Calculated properties

With rev-vdW-DF2, we obtain for AuSiSr (No. 119) a mean density of states in a window of roughly ±0.2 eV centred on EF of 0.536 states/eV per atom.
With PBE0, we obtain for Hf2TiSiC4 (P3m1) (at 8 GPa) a computed band-gap energy of 2.26 eV.
With CHGNet 0.3.0 (machine-learned potential), we obtain for CHf₃O₂ (No. 71) ((001) in-plane biaxial strain of -2%) an E_strain of 10.51 meV/atom and an average in-plane stress (tensile positive) of -6.825 GPa.
With DFT (r2SCAN), we obtain for ZrGe (Pnma) a formation energy per atom of -0.88 eV/atom.
With DFT (r2SCAN), we obtain for MoSi₈TaW₂ (No. 47) an intrinsic resistivity at 300 K of 24.3 μΩ cm.
With TM, we obtain for AgZn₃ (No. 187) a volume of 14.6 Å³ per atom.
With DFT (r2SCAN), we obtain for AgAlSTe (No. 24) a theoretical density of 4.777 g cm⁻³, an average nearest-neighbour interatomic distance of 2.450 angstrom, a length of lattice vector a of 5.893 angstrom, a b of 6.280 angstrom, a c lattice constant of 11.06 angstrom and an average distance from the Al site to its 4 nearest neighbors of 2.439 angstrom.
With PET-OMAD-S (machine-learned potential), we obtain for Cs₄Sb₂Zn (No. 166) a formation energy per atom of -0.45 eV/atom.
With GAM, we obtain for HfNiPtSi₂ (No. 119) a mean density of states in a window of roughly ±0.2 eV centred on EF of 0.556 states/eV per atom, a GH of 82.33 GPa, a modulus of elasticity (Hill average) of 218.8 GPa, an elastic modulus C11 of 245.5 GPa, an elastic modulus C12 of 202.3 GPa and an elastic modulus C13 of 167.6 GPa.
Calculations on CN₃Ta₂V₂ (No. 25) with DFT (r2SCAN) yield an intrinsic resistivity at 300 K of 36.8 μΩ cm.
Calculations on rock-salt MgSe (Fm-3m) (-1.2% uniaxial strain along [001]) with hybrid DFT (HSE06) yield a computed band-gap energy of 2.59 eV. Experimentally, unstrained MgSe (zinc blende, F-43m) has a band gap of 4.05 eV (300 K).
Calculations on Cd₄O₈SiSn (No. 82) with r2SCAN+D3(BJ)-ATM yield a me* of 0.27 m0.
With HSE06+D3(BJ), we obtain for Se₆SnTaTi (No. 156) ((101̄0) in-plane biaxial strain of -2%) a computed band-gap energy of 0.00 eV.
With hybrid DFT (HSE06), we obtain for CuKMgS₂ (No. 13) a lowest zone-center optical phonon frequency (negative if imaginary) of 50.67 1/cm.
Calculations on Al₄N₅Sc (No. 119) with B3PW91 yield a computed lowest direct bandgap of 4.231 eV. In experiments on Sc0.20Al0.80N (wurtzite, P63mc), the band gap is 5.4 eV (film, optical absorption).
Calculations on CaZnAl6 (P4/mmm) with MACE-MPA-0 (machine-learned potential) yield a formation energy per atom of -0.11 eV/atom.
With TASK, we obtain for CdHgS₄Zn₂ (No. 111) (strained +3.6% in shear between [110] and [001]) a computed band-gap energy of 2.18 eV.
With DFT (r2SCAN), we obtain for Cd₂Pb₂S₃Te (No. 8) (+0.8% [010] uniaxial strain) (remark: doubtful: this method may have relaxed the cell to another structure than the given one; without LO-TO splitting) a highest phonon wavenumber at q = 0 (without LO–TO splitting) of 231 1/cm.
With HSE03+SOC, we obtain for NiTa₂V₃ (No. 166) a computed band-gap energy of 0.00 eV.
With DFT (PBEsol), we obtain for CuMnZn₆ (No. 123) (remark: doubtful: it relaxed to a cell whose proportions differ from the given one's by over 8%) a volume of 13.1 Å³ per atom.
With hybrid DFT (HSE06), we obtain for GeLiRuTa (No. 216) a computed lowest direct bandgap of 2.237 eV.
Calculations on SiTiV (No. 129) with DFT (LDA) yield a formation energy per atom of -0.72 eV/atom.
Calculations on BaH₆Ir (No. 166) with DFT (PBEsol) yield a volume of 11.4 Å³ per atom.
Calculations on Sc2AlN3 (Immm) (-1.5% uniaxial strain along [001]) with M05-2X yield a computed lowest direct bandgap of 5.949 eV.
With r2SCAN+SOC, we obtain for AlAsBi₃Ga₃ (No. 6) (lattice fixed to that of Ga₃AlSb₃As) a mean density of states in a window of roughly ±0.2 eV centred on EF of 0.056 states/eV per atom.
Calculations on Mg₂PtZn₃ (No. 166) with r2SCAN+SOC yield a mean density of states in a window of roughly ±0.2 eV centred on EF of 0.252 states/eV per atom.
With r2SCAN+D3(BJ)-ATM, we obtain for AgAlCd₂Te₄ (No. 121) (under 4.5 GPa pressure) a computed band-gap energy of 1.71 eV.
With mBEEF, we obtain for CSc₆Sn₂ (No. 225) a volume of 20.7 Å³ per atom.
With DFT (PBEsol), we obtain for BaMnSO (P21/m) a GH of 36.02 GPa, a modulus of elasticity (Hill average) of 91.18 GPa, a maximum zone-centre vibrational frequency of the computational cell of 626.2 1/cm, a Poisson's ratio (Voigt–Reuss–Hill average) of 0.266, an aggregate compressional wave velocity VP of 4.632 km s⁻¹ and a polycrystalline shear wave velocity of 2.617 km s⁻¹.
Calculations on CsH₂PdRb (No. 160) with DFT (PBEsol) yield a me* of 0.76 m0.
With r2SCANh, we obtain for Al₅As₂PSb₂ (No. 44) a computed lowest direct bandgap of 1.743 eV.
Calculations on AlPt₆Ta (No. 123) with r2SCAN-L yield a mean density of states in a window of roughly ±0.2 eV centred on EF of 0.189 states/eV per atom.